PBE predicts that AgZn₂ in I4/mcm, tetragonal has an electronic DOS in a window of about ±0.2 eV centered on the Fermi energy of 0.302 states/eV per atom.
WC predicts that body-centered cubic elemental tantalum (at 8 gigapascals) has an electronic DOS in a window of about ±0.2 eV centered on the Fermi energy of 1.262 states/eV per atom and a mean carrier speed at the Fermi energy of 6.384 10⁵ m/s.
PBEsol predicts that Zr₂VCN₂ in P3̄m1, trigonal (remark: doubtful) has an electronic DOS in a window of about ±0.2 eV centered on the Fermi energy of 0.431 states/eV per atom, a modulus of rigidity (Hill average) of 172.5 GPa, a modulus of elasticity (Hill average) of 426.8 GPa, a C11 of 483.1 GPa, a C12 of 152.4 GPa and a C13 of 173.1 GPa.
PBE gives Ti2AlC MAX phase in P63/mmc (-2% biaxial strain in the (0001) plane) an electronic DOS in a window of about ±0.2 eV centered on the Fermi energy of 0.369 states/eV per atom.
r2SCAN+D4 predicts that beryllium in P6₃/mmc, hexagonal (at 6 gigapascals) has an electronic DOS in a window of about ±0.2 eV centered on the Fermi energy of 0.054 states/eV per atom.
WC predicts that TaWMoIr in F-43m has an electronic DOS in a window of about ±0.2 eV centered on the Fermi energy of 1.016 states/eV per atom and a mean carrier speed at the Fermi energy of 3.662 10⁵ m/s.
PBE predicts that RhPtCu₂ in P4/mmm, tetragonal has an electronic DOS in a window of about ±0.2 eV centered on the Fermi energy of 1.255 states/eV per atom, a mean carrier speed at the Fermi energy of 2.681 10⁵ m/s, a spin polarization near EF of -34.36 % and a largest local spin magnetic moment μ_spin of 0.696 μB.
r2SCAN gives WMo₂Pt in P4/mmm, tetragonal an electronic DOS in a window of about ±0.2 eV centered on the Fermi energy of 0.746 states/eV per atom, a mean carrier speed at the Fermi energy of 6.262 10⁵ m/s, a modulus of rigidity (Hill average) of 122.7 GPa, a modulus of elasticity (Hill average) of 322.9 GPa, a C11 of 386.2 GPa and a C12 of 244.8 GPa.
TPSS predicts that Ba₂CaN₂ in I4/mmm, tetragonal (remark: doubtful) has an electronic DOS in a window of about ±0.2 eV centered on the Fermi energy of 0.753 states/eV per atom.
LDA predicts that WGeSi in Fdd2, orthorhombic has an electronic DOS in a window of about ±0.2 eV centered on the Fermi energy of 0.389 states/eV per atom.
PBEsol predicts that AuCu in P4/mmm, tetragonal (in the NiCu lattice) has an electronic DOS in a window of about ±0.2 eV centered on the Fermi energy of 0.199 states/eV per atom, a mean carrier speed at the Fermi energy of 12.89 10⁵ m/s, a direction-averaged ωp of 9.101 eV, a basal-plane Drude plasma energy ħω_p of 8.654 eV, a c-axis Drude plasma frequency of 9.936 eV and a ρ0λ averaged over transport directions of 7.830 10⁻¹⁶ Ω m².
PBEsol predicts that B2 MgAu in Pm3̄m, cubic (under uniaxial strain of -2.4% in the [001] direction, other dimensions fixed) has an electronic DOS in a window of about ±0.2 eV centered on the Fermi energy of 0.268 states/eV per atom, a mean carrier speed at the Fermi energy of 13.13 10⁵ m/s, a direction-averaged ωp of 8.910 eV, a basal-plane Drude plasma energy ħω_p of 8.937 eV, a c-axis Drude plasma frequency of 8.855 eV and a ρ0λ averaged over transport directions of 8.605 10⁻¹⁶ Ω m².
r2SCAN predicts that omega-titanium (at 12 gigapascals) has an electronic DOS in a window of about ±0.2 eV centered on the Fermi energy of 0.799 states/eV per atom, a mean carrier speed at the Fermi energy of 2.451 10⁵ m/s, a direction-averaged ωp of 3.508 eV, a basal-plane Drude plasma energy ħω_p of 3.476 eV, a c-axis Drude plasma frequency of 3.570 eV and a ρ0λ averaged over transport directions of 13.24 10⁻¹⁶ Ω m². Measurements on Ti (P63/mmc) at ambient pressure find a plasma energy of 2.52 eV (Drude fit by eye to infrared optical constants).
LDA gives white tin (elemental tin) (at 8 gigapascals) an electronic DOS in a window of about ±0.2 eV centered on the Fermi energy of 0.414 states/eV per atom and a mean carrier speed at the Fermi energy of 13.74 10⁵ m/s.
BLYP gives NiCuAl₂ in P4/mmm, tetragonal an electronic DOS in a window of about ±0.2 eV centered on the Fermi energy of 0.234 states/eV per atom, a mean carrier speed at the Fermi energy of 9.121 10⁵ m/s, a direction-averaged ωp of 6.714 eV, a basal-plane Drude plasma energy ħω_p of 6.934 eV, a c-axis Drude plasma frequency of 6.252 eV and a ρ0λ averaged over transport directions of 10.95 10⁻¹⁶ Ω m².
LDA+SOC predicts that NbW2 in P-3m1 has an electronic DOS in a window of about ±0.2 eV centered on the Fermi energy of 0.456 states/eV per atom and a mean carrier speed at the Fermi energy of 7.658 10⁵ m/s.
LDA predicts that TiAl3-type VPt₃ has an electronic DOS in a window of about ±0.2 eV centered on the Fermi energy of 1.005 states/eV per atom, a mean carrier speed at the Fermi energy of 2.857 10⁵ m/s and a largest local spin magnetic moment μ_spin of 0.000 μB. Measurements on VPt3 (phase not stated) find an ordered moment of 1 μB (for V, 1.7 K, atomically ordered).
PBE gives TaNbC in P3m1, trigonal an electronic DOS in a window of about ±0.2 eV centered on the Fermi energy of 0.295 states/eV per atom and a mean carrier speed at the Fermi energy of 3.502 10⁵ m/s.
revTPSS predicts that IrPtAl₂ in P4/mmm, tetragonal has an electronic DOS in a window of about ±0.2 eV centered on the Fermi energy of 0.227 states/eV per atom, a mean carrier speed at the Fermi energy of 9.006 10⁵ m/s, a direction-averaged ωp of 6.399 eV, a basal-plane Drude plasma energy ħω_p of 5.153 eV, a c-axis Drude plasma frequency of 8.351 eV and a ρ0λ averaged over transport directions of 12.70 10⁻¹⁶ Ω m².
WC gives elemental lithium in Im3̄m, cubic (under biaxial strain of +1.6% in the (001) plane, other dimensions fixed) an electronic DOS in a window of about ±0.2 eV centered on the Fermi energy of 0.481 states/eV per atom, a mean carrier speed at the Fermi energy of 8.440 10⁵ m/s, a direction-averaged ωp of 6.662 eV, a basal-plane Drude plasma energy ħω_p of 6.659 eV, a c-axis Drude plasma frequency of 6.669 eV and a ρ0λ averaged over transport directions of 9.620 10⁻¹⁶ Ω m². Experiment gives unstrained Li (Im-3m) a plasma energy of 6.4 eV (Drude fit to optical data) and a plasma energy of 6.4 eV (by fitting optical data).
LDA predicts that Fe2ZrSi2 in I4/mmm has an electronic DOS in a window of about ±0.2 eV centered on the Fermi energy of 0.772 states/eV per atom.
LDA gives cubic Laves phase ZrZn₂ (under uniaxial strain of -3% in the [001] direction, other dimensions fixed) an electronic DOS in a window of about ±0.2 eV centered on the Fermi energy of 1.163 states/eV per atom, an E_strain of 9.507 meV per atom and a uniaxial stress (tension positive) of -7.064 GPa.
AM05 gives LuRu₂Sn in Fm3̄m, cubic an electronic DOS in a window of about ±0.2 eV centered on the Fermi energy of 1.176 states/eV per atom and a mean carrier speed at the Fermi energy of 2.670 10⁵ m/s.
PBE gives IrCu in Pmmn an electronic DOS in a window of about ±0.2 eV centered on the Fermi energy of 1.033 states/eV per atom and a mean carrier speed at the Fermi energy of 2.848 10⁵ m/s.
WC gives TaWC2 in P-6m2 an electronic DOS in a window of about ±0.2 eV centered on the Fermi energy of 0.415 states/eV per atom.
LDA predicts that AlAg in R3̄m, rhombohedral has an electronic DOS in a window of about ±0.2 eV centered on the Fermi energy of 0.330 states/eV per atom and a mean carrier speed at the Fermi energy of 9.734 10⁵ m/s.
LDA gives TiIrAl₂ in I4̄m2, tetragonal an electronic DOS in a window of about ±0.2 eV centered on the Fermi energy of 0.467 states/eV per atom and a mean carrier speed at the Fermi energy of 4.340 10⁵ m/s.
PBEsol gives TiMoN in I4̄m2, tetragonal an electronic DOS in a window of about ±0.2 eV centered on the Fermi energy of 0.545 states/eV per atom, a modulus of rigidity (Hill average) of 120.7 GPa, a modulus of elasticity (Hill average) of 309.7 GPa, a C11 of 508.5 GPa, a C12 of 144.9 GPa and a C13 of 154.8 GPa.
RPBE predicts that LaAl₂Ge₂ in P3̄m1, trigonal has an electronic DOS in a window of about ±0.2 eV centered on the Fermi energy of 0.372 states/eV per atom.
PBEsol gives epsilon-HfH2 in I4/mmm (+1.6% biaxial strain in the (001) plane, other dimensions held) an electronic DOS in a window of about ±0.2 eV centered on the Fermi energy of 0.163 states/eV per atom, a mean carrier speed at the Fermi energy of 5.151 10⁵ m/s, a direction-averaged ωp of 3.976 eV, a basal-plane Drude plasma energy ħω_p of 3.946 eV, a c-axis Drude plasma frequency of 4.036 eV and a ρ0λ averaged over transport directions of 19.47 10⁻¹⁶ Ω m².
PBEsol gives MoSiAs in P4/nmm, tetragonal (in the TaSiAs lattice) an electronic DOS in a window of about ±0.2 eV centered on the Fermi energy of 0.608 states/eV per atom.
PBEsol predicts that hexagonal niobium diboride has an electronic DOS in a window of about ±0.2 eV centered on the Fermi energy of 0.331 states/eV per atom, a mean carrier speed at the Fermi energy of 8.339 10⁵ m/s, a direction-averaged ωp of 8.497 eV, a basal-plane Drude plasma energy ħω_p of 8.357 eV, a c-axis Drude plasma frequency of 8.770 eV and a ρ0λ averaged over transport directions of 6.070 10⁻¹⁶ Ω m².